DFT results

AgTi4 (space group No. 139) (fixed AgAl4 cell) was studied in PET-OMat-S (machine-learned potential) (remark: without LO-TO splitting), where its highest optical phonon frequency at Γ equals 274 cm⁻¹.

Within r2SCAN meta-GGA, K3SbSe3 (space group R3m) (on the lattice of K3SbTe3) (remark: without LO-TO splitting) is found to have a highest optical phonon frequency at Γ of 214 cm⁻¹.

Within PET-OMAD-S (machine-learned potential), ZnSe (space group No. 136) is found to have an average volume per atom of 23.5 Å^3/atom. As measured, ZnSe (F-43m) has a volume of 22.55 Å³/atom (diffraction).

TiRuTe (space group No. 216) was studied in WC, where its average volume per atom equals 19.1 Å^3/atom.

Within TPSS, Ir2CoCuAl4 (space group No. 21) (remark: doubtful: it includes the strain energy of another functional's geometry) is found to have a ΔHf of -0.60 eV per atom.

Mg2Cd3Se3Te2 (space group No. 160) was studied in r2SCAN meta-GGA, where its electron effective mass equals 0.13 m_0.

rhombohedral KNbO3 (space group No. 160) (+4.5% shear deformation between [11-20] and [1-100]) was studied in r²SCAN+D3(BJ)-ATM, where its lowest zone-centre optic mode frequency (negative when imaginary) equals 127.7 cm⁻¹, its ε∞ (isotropic average) equals 4.938 and its isotropically averaged refractive index n(λ → ∞) equals 2.222. As measured, unstrained KNbO3 (Amm2) has an electronic permittivity of 4.69 and a refractive index of 2.33 (at 633 nm).

Within r2SCAN meta-GGA, Cu2ZrP2 (space group No. 164) (fixed Cu2ZrAs2 cell) is found to have an average nearest-neighbor distance of 2.459 Å and a mean distance between the phosphorus site and the 7 closest atoms of 2.565 Å.

B2Al4P5As (space group No. 156) was studied in r2SCAN meta-GGA (remark: without LO-TO splitting), where its highest optical phonon frequency at Γ equals 712 cm⁻¹.

T′-La2CuO4 (space group No. 139) (-2.25% equibiaxial strain in (100)) was studied in HSE06 hybrid DFT, where its computed band gap Eg equals 0.00 eV.

In4AlSb3P2 (space group Cm) (+1% biaxial strain in the (001) plane, other dimensions held) was studied in GGA-PBEsol (remark: without LO-TO splitting), where its highest optical phonon frequency at Γ equals 392 cm⁻¹.

Within GGA-PBEsol, Ag2SiS3 (space group Cmc21) is found to have a static εr of 10.0.

Within GGA-PBEsol, GaSnSb (space group No. 164) (under uniaxial strain of +3% in the [1-100] direction) is found to have a N(E) within ~0.2 eV of EF of 0.052 states/eV per atom, a strain energy of 5.069 meV atom⁻¹ and a tension-positive uniaxial stress of 1.762 GPa.

Within SOGGA, AuGe2SiP4 (space group Fmm2) (remark: doubtful: it relaxed to a cell whose proportions differ from the given one's by over 8%) is found to have a N(E) within ~0.2 eV of EF of 0.183 states/eV per atom.

Within GGA-PBEsol, Ta3VW2C3 (space group P3m1) is found to have a lowest zone-centre optic mode frequency (negative when imaginary) of 60.08 cm⁻¹, a phonon resistivity ρph perpendicular to c at T = 300 K of 21.12 μΩ·cm, a phonon-limited resistivity along the c axis at 300 K of 22.14 μΩ·cm, an electron-phonon coupling constant λ of 0.349 and a mean free path of electrons at 300 K of 7.097 nm.

TiNiAl (space group No. 194) was studied in HISS (remark: without LO-TO splitting), where its highest optical phonon frequency at Γ equals 361 cm⁻¹.